Computed values

Na3Ag2 (P4/mmm) was studied in PBEsol, where its density of states within about 0.2 eV of the Fermi energy equals 0.285 states/eV per atom.
Within LDA, GeGaInTe4 (I-4m2) is found to have a density of states within about 0.2 eV of the Fermi energy of 0.533 states/eV per atom.
CoNi3Ge2Si2 (Pm) was studied in PBE, where its density of states within about 0.2 eV of the Fermi energy equals 0.281 states/eV per atom.
PtNi3Ge4 (Pm) (biaxial ε∥ = -1%, (100) plane) was studied in r2SCAN, where its density of states within about 0.2 eV of the Fermi energy equals 0.319 states/eV per atom.
Within r2SCAN+rVV10, LaSbN2I2 (Pmm2) (pressure: 4 GPa) is found to have a density of states within about 0.2 eV of the Fermi energy of 0.157 states/eV per atom.
Within revPBE, RuNiPt2 (P4/mmm) is found to have a density of states within about 0.2 eV of the Fermi energy of 1.519 states/eV per atom and an avg. Fermi velocity vF of 2.999 10⁵ m/s.
Within LDA (VWN), TbAu2In (Fm-3m) is found to have a density of states within about 0.2 eV of the Fermi energy of 2.659 states/eV per atom, an avg. Fermi velocity vF of 1.469 10⁵ m/s, a near-EF spin polarization of -81.86 % and a maximum site-projected spin moment of 5.828 Bohr magnetons.
Within WC, AuIn (Pm-3m) is found to have a density of states within about 0.2 eV of the Fermi energy of 0.439 states/eV per atom.
Within PBE, γ-MoC (ε_[0001] = +1%, uniaxial) is found to have a density of states within about 0.2 eV of the Fermi energy of 0.218 states/eV per atom, an avg. Fermi velocity vF of 5.383 10⁵ m/s, a strain energy of 2.479 meV/atom and a uniaxial stress (+ tensile, − compressive) of 7.847 GPa.
PtNi3Ge2Si2 (Pm) (biaxial ε∥ = -0.5%, (001) plane) was studied in PBEsol, where its density of states within about 0.2 eV of the Fermi energy equals 0.343 states/eV per atom.
Within r2SCAN, NbAl (P4/mmm) is found to have a density of states within about 0.2 eV of the Fermi energy of 0.471 states/eV per atom, an avg. Fermi velocity vF of 6.054 10⁵ m/s, an elastic constant C11 of 320.6 GPa, an elastic constant C12 of 37.35 GPa, an elastic constant C13 of 113.1 GPa and an elastic constant C33 of 216.1 GPa.
Within SCAN, InAl2 (P-3m1) is found to have a density of states within about 0.2 eV of the Fermi energy of 0.418 states/eV per atom and an avg. Fermi velocity vF of 14.21 10⁵ m/s.
Within LDA, Co (Fm-3m) is found to have a density of states within about 0.2 eV of the Fermi energy of 1.287 states/eV per atom, an avg. Fermi velocity vF of 3.392 10⁵ m/s, a near-EF spin polarization of -51.39 %, a G_Hill of 128.1 GPa, a Hill-averaged Young's modulus of 332.5 GPa and an elastic constant C11 of 373.7 GPa. Measurements on Co (Fm-3m) find a Young's modulus of 199.7 GPa (β (fcc), 298 K) and a C11 of 225 GPa (298 K). Measurements on Co (P63/mmc) find a shear modulus of 77.47 GPa (polycrystal, averaged literature data, extrapolated to 0 K with empirical linear temperature law).
Within AM05, BiAlSe3 (R-3c) (remark: doubtful) is found to have a density of states within about 0.2 eV of the Fermi energy of 0.119 states/eV per atom.
Within WC, CoNiAu2Sn4 (C2/m) (-1.5% biaxial strain in the (001) plane) is found to have a density of states within about 0.2 eV of the Fermi energy of 0.520 states/eV per atom, a strain energy of 4.173 meV/atom and a half-trace of the in-plane stress tensor (compression negative) of -2.243 GPa.
rock-salt LaAs (Fm-3m) was studied in LDA+SOC (remark: doubtful), where its density of states within about 0.2 eV of the Fermi energy equals 0.115 states/eV per atom.
Within LDA, CsCl-type MgAu is found to have a density of states within about 0.2 eV of the Fermi energy of 0.268 states/eV per atom and an avg. Fermi velocity vF of 13.85 10⁵ m/s.
Ru2Co (P-62m) (on the lattice of Ru2Pt) was studied in PBEsol, where its density of states within about 0.2 eV of the Fermi energy equals 1.316 states/eV per atom, its near-EF spin polarization equals -0.60 %, its maximum site-projected spin moment equals 1.096 Bohr magnetons, its direction-averaged ωp equals 5.193 eV, its free-carrier plasma energy in the ab plane equals 5.014 eV and its Drude plasma energy ħω_p along the c axis equals 5.534 eV.
Within PBEsol+SOC, TiWN2 (P-6m2) (ε_biax = +2% in the (0001) plane, all other strains zero) (remark: doubtful: the average over energy may be far from the value at the Fermi level itself, and can even change the other way) is found to have a density of states within about 0.2 eV of the Fermi energy of 0.500 states/eV per atom.
Cr2CGe MAX phase (P63/mmc) was studied in r2SCAN, where its density of states within about 0.2 eV of the Fermi energy equals 0.908 states/eV per atom.
Within PBE, GeSiCSn (Cm) (-1.5% biaxial strain in the (001) plane) is found to have a density of states within about 0.2 eV of the Fermi energy of 0.088 states/eV per atom, a strain energy of 4.391 meV/atom and a half-trace of the in-plane stress tensor (compression negative) of -2.487 GPa.
La2FeGaO6 (P4/mmm) was studied in PBE, where its density of states within about 0.2 eV of the Fermi energy equals 0.298 states/eV per atom and its near-EF spin polarization equals -66.02 %.
CeB6 (Pm-3m) was studied in PBEsol+D3(BJ) (remark: doubtful), where its density of states within about 0.2 eV of the Fermi energy equals 0.687 states/eV per atom and its near-EF spin polarization equals 58.55 %.
Within GFN1-xTB (tight binding), TiSSe (P-3m1) (remark: doubtful: it relaxed to a cell whose proportions differ from the given one's by over 8%) is found to have a density of states within about 0.2 eV of the Fermi energy of 0.601 states/eV per atom.
Ga4PbSi (R3m) was studied in PBEsol, where its density of states within about 0.2 eV of the Fermi energy equals 0.425 states/eV per atom.
Within PBEsol, HgBa2CoO4 (P4/mmm) (+0.75% uniaxial strain along [100]) is found to have a density of states within about 0.2 eV of the Fermi energy of 0.362 states/eV per atom, a near-EF spin polarization of -52.96 %, a maximum site-projected spin moment of 1.607 Bohr magnetons, a strain energy of 0.285 meV/atom and a uniaxial stress (+ tensile, − compressive) of 0.778 GPa.
Sc2Ru3Cu3C2 (Pmmm) was studied in PBE, where its density of states within about 0.2 eV of the Fermi energy equals 0.413 states/eV per atom and its ΔE relative to the P-4m2 configuration equals 2.162 meV/atom.
Within WC, LuCoMnO4 (R3m) (ε_biax = -4.5% in the (0001) plane, all other strains zero) is found to have a density of states within about 0.2 eV of the Fermi energy of 0.365 states/eV per atom, a near-EF spin polarization of -78.17 % and a maximum site-projected spin moment of 3.402 Bohr magnetons.
Within PBEsol, MnFePt2Ni4 (C2/m) (ε_[001] = +1.5%, uniaxial) is found to have a density of states within about 0.2 eV of the Fermi energy of 0.737 states/eV per atom, a near-EF spin polarization of -39.57 % and a maximum site-projected spin moment of 3.409 Bohr magnetons.
Within PBEsol, SrZn5 (P6/mmm) is found to have a density of states within about 0.2 eV of the Fermi energy of 0.376 states/eV per atom and a melting point of 920.8 K.
CrMoN2 (Pmm2) (ε_biax = -1.5% in the (001) plane, all other strains zero) was studied in PBEsol, where its density of states within about 0.2 eV of the Fermi energy equals 0.578 states/eV per atom, its avg. Fermi velocity vF equals 3.745 10⁵ m/s, its strain energy equals 13.05 meV/atom and its half-trace of the in-plane stress tensor (compression negative) equals -15.57 GPa.
K (Im-3m) was studied in PBE, where its density of states within about 0.2 eV of the Fermi energy equals 0.751 states/eV per atom and its avg. Fermi velocity vF equals 8.131 10⁵ m/s.